{"compound": "hafnium molybdenum tin sulfide HfMoSn2S8", "space_group": "C2/m", "system": "at a pressure of 1 GPa", "method": "r²SCAN", "lowest optical phonon frequency at Γ (imaginary shown as negative) [cm^-1]": -71.68}
{"compound": "Zr2Ga", "space_group": "I4/mcm", "experiment": "volume = 20.39 Å³/atom (diffraction)", "method": "HSE06", "average volume per atom [Å3/atom]": 20.3}
{"compound": "InGeO3", "space_group": "P-31m", "method": "r2SCAN+rVV10", "effective mass of electrons [m₀]": 0.26}
{"compound": "lutetium indium vanadium oxide LuInV2O8", "space_group": "I-4", "method": "r2SCAN+D3(BJ)-ATM", "ε∞ (isotropic average)": 5.096, "polarization-averaged long-wavelength refractive index": 2.257, "optical birefringence (extraordinary minus ordinary)": -0.125}
{"compound": "tin dioxide", "space_group": "P21/c", "experiment": "SnO2 (P42/mnm): band gap = 3.5 eV (n-type electrode)", "method": "HSE06", "computed electronic band gap [eV]": 2.65}
{"compound": "silver tetracyanoborate", "space_group": "P-43m", "experiment": "a = 5.732 Å (single crystal, single-crystal X-ray diffraction), density = 1.964 g/cm³ (cubic, X-ray density)", "method": "r²SCAN", "cell parameter a [angstrom]": 5.743, "ρ [g/cm3]": 1.952, "average nearest-neighbor distance [angstrom]": 1.303, "distance from nitrogen to the closest atom in its first coordination shell [angstrom]": 1.150, "longest N bond length in the first coordination shell [angstrom]": 1.150}
{"compound": "lead germanide PbGe2", "space_group": "Cm", "method": "HSE06", "average volume per atom [Å3/atom]": 28.6}
{"compound": "potassium tantalum bismuth oxide K2TaBiO6", "space_group": "Fm-3m", "method": "PBEsol", "computed minimum direct band gap [eV]": 0.696}
{"compound": "Rb2BiIO6", "space_group": "Fm-3m", "system": "on the lattice of K2BiIO6", "method": "GW (G₀W₀@HSE06)", "computed minimum direct band gap [eV]": 3.995}
{"compound": "ordered MoS1.75Te0.25", "space_group": "R3m", "method": "vdW-DF3-opt1", "mean density of states in a window of roughly ±0.4 eV centred on EF [states/eV per atom]": 0.598}
{"compound": "tantalum vanadium carbide TaVC2", "space_group": "Pmmn", "method": "rSCAN", "remark": "doubtful: it includes the strain energy of another functional's geometry", "enthalpy of formation [eV per atom]": -0.64}
{"compound": "Ca6S5Se", "space_group": "C2/m", "method": "r²SCAN", "static dielectric constant": 10.9}
{"compound": "Al7P2As4Sb", "space_group": "R3m", "method": "r²SCAN", "directional harmonic mean hole mass ⟨1/mh*⟩⁻¹ [m₀]": 0.301}
{"compound": "ordered Sn0.75Ge0.25Se2", "space_group": "C2", "method": "r²SCAN", "ε∞ (isotropic average)": 6.306, "polarization-averaged long-wavelength refractive index": 2.511}
{"compound": "fcc lead", "method": "r2SCAN+rVV10", "mean density of states in a window of roughly ±0.4 eV centred on EF [states/eV per atom]": 0.470}
{"compound": "Ni-Cu compound NiCu4", "space_group": "I4/m", "system": "+1.2% isotropic strain within the (001) plane", "method": "AM05", "average volume per atom [Å3/atom]": 11.2}